{"formula": "Ga3SiCN3", "sg": "P3m1, no. 156", "xc": "r2SCAN", "volume [Å³ per atom]": 11}
{"formula": "DyMgIn", "sg": "P-62m, no. 189", "xc": "r2SCAN", "volume [Å³ per atom]": 25}
{"formula": "Ti5O2", "sg": "C2/c", "xc": "r2SCAN", "volume [Å³ per atom]": 13}
{"formula": "In2AlN3", "sg": "Cmc21", "xc": "r2SCAN", "volume [Å³ per atom]": 14}
{"formula": "Rb2Mn(HPO4)(H2PO4)F2", "sg": "P21, no. 4", "xc": "r2SCAN+U", "volume [Å³ per atom]": 13}
{"formula": "K2Ag3Pb2O6", "sg": "P-31m, no. 162", "xc": "r2SCAN", "volume [Å³ per atom]": 17}
{"formula": "CaY2BeO5", "sg": "Pna21, no. 33", "xc": "r2SCAN", "volume [Å³ per atom]": 11}
{"formula": "ScV3O9", "sg": "C2/c, no. 15", "xc": "r2SCAN", "volume [Å³ per atom]": 16}
{"formula": "RbCu2S3", "sg": "C2/m, no. 12", "xc": "r2SCANh", "volume [Å³ per atom]": 22}
{"formula": "Re2SeS3", "sg": "P-1, no. 2", "xc": "r2SCAN", "volume [Å³ per atom]": 20}
{"formula": "V2Si2O7", "sg": "P-1", "xc": "r2SCAN", "volume [Å³ per atom]": 11}
{"formula": "Li2InBi", "sg": "Fm-3m", "xc": "r2SCAN+rVV10", "volume [Å³ per atom]": 22}
{"formula": "Ca2PdSi", "sg": "Amm2, no. 38", "xc": "r2SCAN", "volume [Å³ per atom]": 25}
{"formula": "LaMgAg", "sg": "P-62m, no. 189", "xc": "revTPSS", "volume [Å³ per atom]": 26}
{"formula": "CuAl8", "sg": "I4/mmm, no. 139", "xc": "r2SCAN", "volume [Å³ per atom]": 15}
{"formula": "Th6Mn23-type Hf6Co23", "xc": "r2SCAN", "volume [Å³ per atom]": 13}
{"formula": "TiTa2Fe8Al", "sg": "P3m1, no. 156", "xc": "r2SCAN", "volume [Å³ per atom]": 13}
{"formula": "Ra3SrN2F2", "sg": "Cm, no. 8", "xc": "r2SCAN", "volume [Å³ per atom]": 24}
{"formula": "Cu3SiO4", "sg": "C2", "xc": "HSE06", "volume [Å³ per atom]": 11}
{"formula": "Sc2Ni3Ge4", "sg": "Cmce, no. 64", "xc": "r2SCAN", "volume [Å³ per atom]": 15}
{"formula": "Zr5GaSn3", "sg": "P63/mcm, no. 193", "xc": "r2SCAN", "volume [Å³ per atom]": 21, "expt.": "volume = 21.21 Å³/atom (diffraction)"}
{"formula": "BaCoN", "sg": "Pnma, no. 62", "xc": "r2SCAN", "volume [Å³ per atom]": 21}
{"formula": "HgZn3Se4", "sg": "I-42m, no. 121", "xc": "HSE06", "volume [Å³ per atom]": 25}
{"formula": "HfCoSn", "sg": "P-62c, no. 190", "case": "no spin", "xc": "r2SCAN", "volume [Å³ per atom]": 17}
{"formula": "CrTiO4", "sg": "I41md, no. 109", "xc": "r2SCANh", "volume [Å³ per atom]": 10}
{"formula": "KBa2Ga2F11", "sg": "I4/mmm, no. 139", "xc": "r2SCAN", "volume [Å³ per atom]": 16}
{"formula": "ScCoAl", "sg": "Amm2, no. 38", "xc": "r2SCAN", "volume [Å³ per atom]": 16}
{"formula": "Ho2Th", "sg": "P-3m1, no. 164", "xc": "r2SCAN", "volume [Å³ per atom]": 31}
{"formula": "BaCaFe4O7", "sg": "Cc, no. 9", "xc": "r2SCAN+U", "volume [Å³ per atom]": 14}
{"formula": "Eu2Ni2Ir", "sg": "Immm, no. 71", "xc": "r2SCAN", "volume [Å³ per atom]": 19}
{"formula": "K2NaGaP2", "sg": "Ibam, no. 72", "xc": "r2SCAN", "volume [Å³ per atom]": 25, "expt.": "volume = 25.56 Å³/atom (diffraction)"}
{"formula": "β-anhydrous magnesium sulfate", "xc": "r2SCAN+rVV10", "volume [Å³ per atom]": 11, "expt.": "volume = 11.35 Å³/atom (diffraction)"}